Simulation summary

ordered Ge$_{0.75}$Si$_{0.25}$ (space group P2$_{1}$/m, monoclinic)
functional: mBJ
computed largest gap near E$_{F}$: 0.658 eV
computed energy gap between occupied and unoccupied states: 0.658 eV

La$_{5}$Y$_{3}$S$_{8}$ (space group R$\bar{3}$m, rhombohedral), P substitutional on S (next to 3 La and 3 Y), 12.5% P
functional: r2SCAN+rVV10
computed largest gap near E$_{F}$: 0.664 eV
computed energy gap between occupied and unoccupied states: 0.000 eV

CsMnCrF6 (space group P312), neutral Li interstitial, 27-atom cell
functional: r²SCAN
computed largest gap near E$_{F}$: 2.119 eV
computed energy gap between occupied and unoccupied states: 0.000 eV

palmierite-type Ba$_{3}$Nb$_{2}$O$_{8}$ (space group R$\bar{3}$m, rhombohedral), Au substitutional on Nb, 1 in 4
functional: LDA
remark: doubtful: the moment doesn't fit the electron count, so bands are partly filled on this k-mesh
computed largest gap near E$_{F}$: 2.522 eV
computed energy gap between occupied and unoccupied states: 0.000 eV

BaCuAs (space group I4$_{1}$md, tetragonal), P substitutional on As, 1 in 10
functional: r²SCAN
computed largest gap near E$_{F}$: 0.245 eV
computed energy gap between occupied and unoccupied states: 0.245 eV

SrWO4 (space group C2/c)
functional: HSE
remark: doubtful: the cell isn't fully relaxed
computed largest gap near E$_{F}$: 6.170 eV
computed energy gap between occupied and unoccupied states: 6.170 eV

SiO$_{2}$ (space group I$\bar{4}$2d, tetragonal), Fe substitutional on Si, 25% Fe
functional: HSE
remark: doubtful: the cells may differ in a second way, such as a distortion that only some of them made, so their differences needn't come from the stated change
computed largest gap near E$_{F}$: 2.552 eV
computed energy gap between occupied and unoccupied states: 1.152 eV
maximum spin magnetic moment on a single atom: 3.553 μ_B
experimental value: undoped SiO2 (phase not stated): band gap 9.0 eV (indirect)

BeLa3CrS7 (space group P63), neutral S vacancy (site 3 of 3), 24-atom cell
functional: HSE
remark: not the ground state
computed largest gap near E$_{F}$: 1.817 eV
computed energy gap between occupied and unoccupied states: 1.817 eV
net spin magnetic moment per cell: 8 μ_B
maximum spin magnetic moment on a single atom: 3.578 μ_B

Sr$_{4}$IrO$_{6}$ (space group R$\bar{3}$c, rhombohedral)
functional: HSE
computed largest gap near E$_{F}$: 2.333 eV
computed energy gap between occupied and unoccupied states: 1.102 eV
maximum spin magnetic moment on a single atom: 0.696 μ_B

Ba2VN3 (space group Cmce)
functional: RS-DDH
computed largest gap near E$_{F}$: 2.581 eV
computed energy gap between occupied and unoccupied states: 2.581 eV

ordered Mg$_{0.5}$Cd$_{0.25}$Hg$_{0.25}$Te (space group Amm2, orthorhombic), Bi substitutional on Te (next to 1 Cd, 1 Hg and 2 Mg), 1 in 16
functional: DD-RSH-CAM
remark: doubtful: a missing or small moment may come from starting with too little spin, or none
computed largest gap near E$_{F}$: 1.100 eV
computed energy gap between occupied and unoccupied states: 0.000 eV
net spin magnetic moment per cell: 0.000 μ_B
maximum spin magnetic moment on a single atom: 0.000 μ_B

ordered CdS$_{0.75}$Se$_{0.25}$ (space group P$\bar{4}$m2, tetragonal)
functional: HSE
computed largest gap near E$_{F}$: 1.867 eV
computed energy gap between occupied and unoccupied states: 1.867 eV

Na10Pd5S9O (space group Cm), close pair
functional: HSE12
computed largest gap near E$_{F}$: 2.492 eV
computed energy gap between occupied and unoccupied states: 2.492 eV

GaS (space group R$\bar{3}$m, rhombohedral)
functional: DD-RSH-CAM
computed largest gap near E$_{F}$: 2.740 eV
computed energy gap between occupied and unoccupied states: 2.740 eV
experimental value: GaS (3-layer polytype, R-3m): band gap 2.55 eV (film, room-temperature photoluminescence)

Cs3RbBr4 (space group Cmmm), Cl substituting for Br (next to 5 Cs and 1 Rb), 1 in 16
functional: HSE
computed largest gap near E$_{F}$: 5.398 eV
computed energy gap between occupied and unoccupied states: 5.398 eV

CuBC$_{4}$N$_{4}$ (space group P$\bar{4}$3m, cubic), W substitutional on Cu, 1 in 4
functional: HSE
remark: doubtful
computed largest gap near E$_{F}$: 1.265 eV